MoC in Cmcm / LDA / density of states within about 0.2 eV of the Fermi level 0.478 states/eV per atom / mean Fermi velocity 5.963 10⁵ m/s
InAl₄N₃As₂ in #160 / PBEsol / density of states within about 0.2 eV of the Fermi level 0.158 states/eV per atom
IrRu2 in I4/mmm, on the lattice of IrPt2 / HSE06 / density of states within about 0.2 eV of the Fermi level 0.813 states/eV per atom / mean Fermi velocity 6.539 10⁵ m/s
MoZn₃ in #25, at the lattice parameters of MoPd₃ / HISS / density of states within about 0.2 eV of the Fermi level 0.243 states/eV per atom / mean Fermi velocity 4.669 10⁵ m/s
W3Rh in Immm / r2SCAN / density of states within about 0.2 eV of the Fermi level 0.875 states/eV per atom / mean Fermi velocity 3.669 10⁵ m/s / Drude plasma energy (mean over directions) 5.231 eV / resistivity times mean free path, ρλ (mean over directions) 8.402 10⁻¹⁶ Ω m²
Au₃AsSe₄ in #215, at the lattice parameters of Ag₃AsSe₄ / PBEsol / density of states within about 0.2 eV of the Fermi level 0.557 states/eV per atom
MgAl₈ in #139 / r2SCAN (remark: doubtful) / density of states within about 0.2 eV of the Fermi level 0.337 states/eV per atom
L10 FePt in #123, uniaxial strain ∥ [100]: +2% / HSE12s / density of states within about 0.2 eV of the Fermi level 0.324 states/eV per atom / spin polarisation near the Fermi level -44.89 % / largest spin moment on one atom 3.629 μB / energy relative to the unstrained cell 2.928 meV/atom / uniaxial stress, positive in tension 2.798 GPa; vs expt.: FePt (P4/mmm): ordered moment 2.8 μB (for Fe, by neutron diffraction, on a bulk sample)
AlB2-type MgB₂, [11̄00]–[112̄0] shear strain: +1.5% / LDA / density of states within about 0.2 eV of the Fermi level 0.236 states/eV per atom / mean Fermi velocity 8.299 10⁵ m/s
HfZrNb2Ge2 in I4mm / OFR2 / density of states within about 0.2 eV of the Fermi level 0.482 states/eV per atom
TiAs in #194, under 7.5 GPa pressure / r2SCAN / density of states within about 0.2 eV of the Fermi level 0.408 states/eV per atom
LiCo₂Si in #225 / PBEsol / density of states within about 0.2 eV of the Fermi level 0.599 states/eV per atom / mean Fermi velocity 3.750 10⁵ m/s
Si₂GeSn in #156, -3% biaxial strain parallel to (101̄0) / r2SCAN / density of states within about 0.2 eV of the Fermi level 0.107 states/eV per atom / energy relative to the unstrained cell 23.25 meV/atom / mean in-plane stress, positive in tension -5.278 GPa
Ga₅N₃Sb₂ in #160 / AM05 / density of states within about 0.2 eV of the Fermi level 0.234 states/eV per atom
Mg2YIr2 in I4/mmm, on the lattice of Mg2YFe2 / MS0 / density of states within about 0.2 eV of the Fermi level 0.415 states/eV per atom
Ta2WNb2C5 in P3m1 / HSE06 / density of states within about 0.2 eV of the Fermi level 0.527 states/eV per atom
Mo₃Ni₂ in #12 / HSE06 / density of states within about 0.2 eV of the Fermi level 0.386 states/eV per atom
Mg₃Hg₂O₅ in #139 / TASK / density of states within about 0.2 eV of the Fermi level 0.075 states/eV per atom
YNiZnSi₂ in #119 / PBEsol / density of states within about 0.2 eV of the Fermi level 0.227 states/eV per atom / shear modulus (Hill average) 79.35 GPa / Young's modulus (Hill average) 197.4 GPa / elastic constant C11 219.3 GPa / elastic constant C12 65.04 GPa / elastic constant C13 89.59 GPa
Sn₇C in #25 / HSE06 / density of states within about 0.2 eV of the Fermi level 0.089 states/eV per atom
LaZnGe₂Si in #107 / r2SCAN / density of states within about 0.2 eV of the Fermi level 0.316 states/eV per atom / Drude plasma energy (mean over directions) 5.937 eV / Drude plasma energy (in the basal plane) 7.094 eV / Drude plasma energy (along c) 2.258 eV / resistivity times mean free path, ρλ (mean over directions) 13.69 10⁻¹⁶ Ω m² / resistivity times mean free path, ρλ (in the basal plane) 9.793 10⁻¹⁶ Ω m²
Nb₄AlC₂P in #187 / HSE06 / density of states within about 0.2 eV of the Fermi level 0.313 states/eV per atom
Hf₂ZrVN₄ in #47, at the lattice parameters of Hf₂ZrTiN₄ / PBEsol / density of states within about 0.2 eV of the Fermi level 0.445 states/eV per atom / spin polarisation near the Fermi level 19.38 % / largest spin moment on one atom 1.183 μB
HfAu in #129 / HSE06 / density of states within about 0.2 eV of the Fermi level 0.400 states/eV per atom / mean Fermi velocity 5.982 10⁵ m/s